Simulation summary

Formula	Space group	Case	measured	Functional	Computed bandgap energy [eV]
aluminium oxide	Pna21, #33	-	Al2O3 (phase not stated): band gap 8.85 eV (perpendicular orientation)	HSE06@PBE	6.70
ordered Mg0.25Hg0.25Zn0.5S	P3m1, #156	(0001) in-plane biaxial strain of +2.4%	-	PBE+D3	0.92
ZrNbN2 (zirconium niobium nitride)	P-6m2, #187	uniaxial [11-20] strain of +3%	-	DFT (PBE)	0.00
GaAl2N3 (gallium aluminum nitride)	P3m1, #156	-	GaAl2N3 (alloy, P63mc): band gap 4.87 eV (film, optical transmittance and reflectance)	PBE0@PBE	4.94